With PET-OMAD-S (machine-learned potential), we obtain for Ag2Hg (space group P-6m2) an arithmetic mean of the Voigt and Reuss shear moduli of 15.17 GPa, a Young's modulus (Voigt–Reuss–Hill average) of 43.16 GPa, a structural energy difference relative to the P6/mmm form of -28.13 meV per atom, a Voigt-Reuss-Hill Poisson ratio ν_VRH of 0.423, a longitudinal sound speed in the polycrystalline material of 3.006 km/s and an aggregate shear-wave velocity VS of 1.098 km/s.
Calculations on TiTa2NbSi8 (space group Pmm2) with MACE-MPA-0 (machine-learned potential) yield an arithmetic mean of the Voigt and Reuss shear moduli of 99.36 GPa, a Young's modulus (Voigt–Reuss–Hill average) of 248.6 GPa, a Voigt-Reuss-Hill Poisson ratio ν_VRH of 0.251, a longitudinal sound speed in the polycrystalline material of 6.585 km/s, an aggregate shear-wave velocity VS of 3.797 km/s and a ΘD (elastic) of 513.5 K.
With PBEsol, we obtain for InGaAsP (space group Pmn21) an arithmetic mean of the Voigt and Reuss shear moduli of 37.25 GPa and a Young's modulus (Voigt–Reuss–Hill average) of 94.50 GPa.
With PET-MAD-S 1.6 (machine-learned potential), we obtain for InAlAsSb (space group P3m1) an arithmetic mean of the Voigt and Reuss shear moduli of 25.31 GPa, a Young's modulus (Voigt–Reuss–Hill average) of 65.58 GPa, a single-crystal elastic constant C11 of 91.59 GPa, a single-crystal elastic constant C12 of 39.98 GPa, a single-crystal elastic constant C13 of 26.70 GPa and a single-crystal elastic constant C33 of 111.2 GPa.
Calculations on BiAlSe3 (space group R3c) with MACE-MPA-0 (machine-learned potential) yield an arithmetic mean of the Voigt and Reuss shear moduli of 13.10 GPa, a Young's modulus (Voigt–Reuss–Hill average) of 35.83 GPa, a single-crystal elastic constant C11 of 72.99 GPa, a single-crystal elastic constant C12 of 48.32 GPa, a single-crystal elastic constant C13 of 28.00 GPa and a single-crystal elastic constant C33 of 59.34 GPa.
With rigid-ion Morse (force field), we obtain for Mg2SnGeO6 (space group R3) an arithmetic mean of the Voigt and Reuss shear moduli of 78.97 GPa, a Young's modulus (Voigt–Reuss–Hill average) of 204.3 GPa, a single-crystal elastic constant C11 of 328.5 GPa, a single-crystal elastic constant C12 of 130.3 GPa, a single-crystal elastic constant C13 of 85.13 GPa and a single-crystal elastic constant C33 of 251.3 GPa.
Calculations on half-Heusler LuNiBi with PBEsol yield an arithmetic mean of the Voigt and Reuss shear moduli of 56.46 GPa, a Young's modulus (Voigt–Reuss–Hill average) of 141.3 GPa, a single-crystal elastic constant C11 of 185.3 GPa, a single-crystal elastic constant C12 of 49.68 GPa, a single-crystal elastic constant C44 of 49.93 GPa and a Voigt-Reuss-Hill Poisson ratio ν_VRH of 0.252.
With PET-OMat-S (machine-learned potential), we obtain for Cr4Sn2CN (space group P-3m1) an arithmetic mean of the Voigt and Reuss shear moduli of 49.70 GPa, a Young's modulus (Voigt–Reuss–Hill average) of 130.2 GPa, a single-crystal elastic constant C11 of 186.3 GPa, a single-crystal elastic constant C12 of 90.83 GPa, a single-crystal elastic constant C13 of 70.21 GPa and a single-crystal elastic constant C33 of 194.3 GPa.
With EAM (force field), we obtain for Co3Pd2Ni3 (space group Pm) an arithmetic mean of the Voigt and Reuss shear moduli of 56.04 GPa, a Young's modulus (Voigt–Reuss–Hill average) of 150.6 GPa, a Voigt-Reuss-Hill Poisson ratio ν_VRH of 0.343, a longitudinal sound speed in the polycrystalline material of 4.932 km/s, an aggregate shear-wave velocity VS of 2.409 km/s and a ΘD (elastic) of 350.4 K.
Calculations on Tl2Ga2P2SbAs (space group Pmm2) with SevenNet-0 (machine-learned potential) (remark: doubtful: it relaxed to a cell whose proportions differ from the given one's by over 8%) yield an arithmetic mean of the Voigt and Reuss shear moduli of 13.31 GPa and a Young's modulus (Voigt–Reuss–Hill average) of 36.49 GPa.
Calculations on ordered TlCl0.5Br0.5 (space group P4/mmm) with WC yield an arithmetic mean of the Voigt and Reuss shear moduli of 12.70 GPa, a Young's modulus (Voigt–Reuss–Hill average) of 33.59 GPa, a single-crystal elastic constant C11 of 50.31 GPa, a single-crystal elastic constant C12 of 22.02 GPa and a single-crystal elastic constant C13 of 22.07 GPa.
With PET-OMat-S (machine-learned potential), we obtain for KGdIr2S6 (space group P4/mmm) an arithmetic mean of the Voigt and Reuss shear moduli of 29.47 GPa, a Young's modulus (Voigt–Reuss–Hill average) of 80.26 GPa, a single-crystal elastic constant C11 of 134.4 GPa, a single-crystal elastic constant C12 of 68.27 GPa, a single-crystal elastic constant C13 of 74.18 GPa and a single-crystal elastic constant C33 of 180.0 GPa.
Calculations on Ta2NbC3 (space group I4/mmm) with PET-OMAD-S (machine-learned potential) yield an arithmetic mean of the Voigt and Reuss shear moduli of 151.8 GPa, a Young's modulus (Voigt–Reuss–Hill average) of 389.5 GPa, a single-crystal elastic constant C11 of 487.7 GPa, a single-crystal elastic constant C12 of 270.0 GPa, a single-crystal elastic constant C13 of 141.0 GPa and a single-crystal elastic constant C33 of 605.3 GPa.
Calculations on cubic perovskite BaNbO3 with CHGNet 0.3.0 (machine-learned potential) yield an arithmetic mean of the Voigt and Reuss shear moduli of 49.30 GPa, a Young's modulus (Voigt–Reuss–Hill average) of 132.3 GPa, a single-crystal elastic constant C11 of 231.2 GPa, a single-crystal elastic constant C12 of 93.18 GPa, a single-crystal elastic constant C44 of 39.27 GPa and a Voigt-Reuss-Hill Poisson ratio ν_VRH of 0.342.
With SevenNet-l3i5 (machine-learned potential), we obtain for ordered Mg0.75Zn0.25O (space group R-3m) an arithmetic mean of the Voigt and Reuss shear moduli of 81.63 GPa, a Young's modulus (Voigt–Reuss–Hill average) of 206.6 GPa, a single-crystal elastic constant C11 of 275.5 GPa, a single-crystal elastic constant C12 of 89.95 GPa, a single-crystal elastic constant C13 of 76.98 GPa and a single-crystal elastic constant C33 of 283.3 GPa.
With SevenNet-0 (machine-learned potential), we obtain for TaVC2 (space group P4/mmm) an arithmetic mean of the Voigt and Reuss shear moduli of 106.0 GPa, a Young's modulus (Voigt–Reuss–Hill average) of 287.0 GPa, a single-crystal elastic constant C11 of 454.9 GPa, a single-crystal elastic constant C12 of 308.2 GPa, a single-crystal elastic constant C13 of 166.3 GPa and a single-crystal elastic constant C33 of 783.6 GPa.
With PBEsol, we obtain for Ge7Sn (space group Cm) an arithmetic mean of the Voigt and Reuss shear moduli of 40.87 GPa, a Young's modulus (Voigt–Reuss–Hill average) of 100.6 GPa, a Voigt-Reuss-Hill Poisson ratio ν_VRH of 0.231, an empirically estimated Vickers hardness of 6.172 GPa, a longitudinal sound speed in the polycrystalline material of 4.662 km/s and an aggregate shear-wave velocity VS of 2.759 km/s.
With GFN1-xTB (tight binding), we obtain for ZrTi6N7 (space group C2/m) an arithmetic mean of the Voigt and Reuss shear moduli of 112.5 GPa and a Young's modulus (Voigt–Reuss–Hill average) of 290.1 GPa.
Calculations on Sn2Cu (space group Fm-3m) with PET-OMat-S (machine-learned potential) yield an arithmetic mean of the Voigt and Reuss shear moduli of 16.33 GPa, a Young's modulus (Voigt–Reuss–Hill average) of 45.23 GPa, a single-crystal elastic constant C11 of 104.4 GPa, a single-crystal elastic constant C12 of 46.31 GPa, a single-crystal elastic constant C44 of 10.87 GPa and a Voigt-Reuss-Hill Poisson ratio ν_VRH of 0.385.
With MACE-MPA-0 (machine-learned potential), we obtain for MgCd4O5 (space group R3m) an arithmetic mean of the Voigt and Reuss shear moduli of 20.73 GPa, a Young's modulus (Voigt–Reuss–Hill average) of 57.83 GPa, a single-crystal elastic constant C11 of 120.4 GPa, a single-crystal elastic constant C12 of 67.92 GPa, a single-crystal elastic constant C13 of 73.61 GPa and a single-crystal elastic constant C33 of 165.7 GPa.
Calculations on AgVTe2 (space group R-3m) with PET-OMat-S (machine-learned potential) (remark: not the ground state) yield an arithmetic mean of the Voigt and Reuss shear moduli of 8.19 GPa, a Young's modulus (Voigt–Reuss–Hill average) of 23.30 GPa, a single-crystal elastic constant C11 of 57.25 GPa, a single-crystal elastic constant C12 of 36.90 GPa, a single-crystal elastic constant C13 of 51.89 GPa and a single-crystal elastic constant C33 of 84.97 GPa.
Calculations on SnGeSSe (space group R3m) with LDA yield an arithmetic mean of the Voigt and Reuss shear moduli of 31.64 GPa, a Young's modulus (Voigt–Reuss–Hill average) of 78.81 GPa, a single-crystal elastic constant C11 of 112.5 GPa, a single-crystal elastic constant C12 of 27.13 GPa, a single-crystal elastic constant C13 of 35.65 GPa and a single-crystal elastic constant C33 of 59.53 GPa.
With PET-OMat-S (machine-learned potential), we obtain for Zn2Hg6SeSTe6 (space group R3m) an arithmetic mean of the Voigt and Reuss shear moduli of 14.05 GPa, a Young's modulus (Voigt–Reuss–Hill average) of 37.43 GPa, a single-crystal elastic constant C11 of 61.03 GPa, a single-crystal elastic constant C12 of 28.49 GPa, a single-crystal elastic constant C13 of 22.26 GPa and a single-crystal elastic constant C33 of 66.38 GPa.
With PBE, we obtain for In3PAs2 (space group I-4m2) an arithmetic mean of the Voigt and Reuss shear moduli of 26.76 GPa, a Young's modulus (Voigt–Reuss–Hill average) of 68.48 GPa, a single-crystal elastic constant C11 of 93.12 GPa, a single-crystal elastic constant C12 of 22.61 GPa, a single-crystal elastic constant C13 of 39.85 GPa and a single-crystal elastic constant C33 of 74.72 GPa.
Calculations on Zr2VC (space group P63/mmc) with SevenNet-0 (machine-learned potential) yield an arithmetic mean of the Voigt and Reuss shear moduli of 31.94 GPa, a Young's modulus (Voigt–Reuss–Hill average) of 85.99 GPa, a single-crystal elastic constant C11 of 163.9 GPa, a single-crystal elastic constant C12 of 80.93 GPa, a single-crystal elastic constant C13 of 57.46 GPa and a single-crystal elastic constant C33 of 130.9 GPa.
With Stillinger-Weber (force field), we obtain for 2H-ZnS an arithmetic mean of the Voigt and Reuss shear moduli of 22.23 GPa, a Young's modulus (Voigt–Reuss–Hill average) of 61.01 GPa, a single-crystal elastic constant C11 of 111.0 GPa, a single-crystal elastic constant C12 of 64.78 GPa, a single-crystal elastic constant C13 of 63.18 GPa and a single-crystal elastic constant C33 of 111.5 GPa. When it is measured, the shear modulus is 33.3 GPa (single crystal), the Young's modulus is 87.3 GPa (single crystal), the C11 is 131.2 GPa, the C12 is 60 GPa (single crystal, ultrasonic), the C13 is 46 GPa (single crystal, ultrasonic) and the C33 is 140.8 GPa.
With EAM (force field), we obtain for Fe5Ni (space group Cmmm) an arithmetic mean of the Voigt and Reuss shear moduli of 76.62 GPa and a Young's modulus (Voigt–Reuss–Hill average) of 203.1 GPa.
Calculations on NbP (space group I41md) with RPBE yield an arithmetic mean of the Voigt and Reuss shear moduli of 104.6 GPa, a Young's modulus (Voigt–Reuss–Hill average) of 262.8 GPa, a single-crystal elastic constant C11 of 313.3 GPa, a single-crystal elastic constant C12 of 144.1 GPa, a single-crystal elastic constant C13 of 117.1 GPa and a single-crystal elastic constant C33 of 252.5 GPa. When it is measured, the C11 is 350 GPa (tetragonal non-centrosymmetric, single crystal, 77 K, ultrasound pulse-echo) and the C33 is 270 GPa (tetragonal non-centrosymmetric, single crystal, 77 K, ultrasound pulse-echo).
Calculations on ordered InP0.5Sb0.5 (space group P3m1) (P3m1 order with 38% unlike pairs) with PET-OMat-S (machine-learned potential) yield an arithmetic mean of the Voigt and Reuss shear moduli of 19.81 GPa, a Young's modulus (Voigt–Reuss–Hill average) of 51.61 GPa, a single-crystal elastic constant C11 of 71.24 GPa, a single-crystal elastic constant C12 of 33.27 GPa, a single-crystal elastic constant C13 of 23.35 GPa and a single-crystal elastic constant C33 of 90.41 GPa.
Calculations on rock-salt NaBr (space group Fm-3m) with AM05 yield an arithmetic mean of the Voigt and Reuss shear moduli of 11.35 GPa, a Young's modulus (Voigt–Reuss–Hill average) of 28.40 GPa, an energy relative to the CsCl-type phase of -141.0 meV per atom, a Voigt-Reuss-Hill Poisson ratio ν_VRH of 0.251, a longitudinal sound speed in the polycrystalline material of 3.284 km/s and an aggregate shear-wave velocity VS of 1.894 km/s. As measured, it has a shear modulus of 11.6 GPa, a Young's modulus of 29 GPa, a Poisson's ratio of 0.264 (isotropic average of measured elastic constants), a longitudinal speed of sound of 3.284 km/s (298 K) and a transverse speed of sound of 1.928 km/s (rock salt, 298 K, Hill average of single-crystal elastic constants, ultrasonic pulse).
With Stillinger-Weber (force field), we obtain for Cd2Zn2S3Se (space group P3m1) an arithmetic mean of the Voigt and Reuss shear moduli of 36.04 GPa, a Young's modulus (Voigt–Reuss–Hill average) of 93.20 GPa, a single-crystal elastic constant C11 of 127.4 GPa, a single-crystal elastic constant C12 of 49.38 GPa, a single-crystal elastic constant C13 of 47.57 GPa and a single-crystal elastic constant C33 of 131.2 GPa.
Calculations on hexagonal ZnTe (space group P63mc) with PET-OMat-S (machine-learned potential) yield an arithmetic mean of the Voigt and Reuss shear moduli of 20.93 GPa, a Young's modulus (Voigt–Reuss–Hill average) of 53.61 GPa, a single-crystal elastic constant C11 of 70.78 GPa, a single-crystal elastic constant C12 of 31.19 GPa, a single-crystal elastic constant C13 of 19.00 GPa and a single-crystal elastic constant C33 of 86.40 GPa. As measured, ZnTe (F-43m) has a shear modulus of 23 GPa (polycrystal, 298 K) and a Young's modulus of 61.3 GPa (bulk sample, nanoindentation).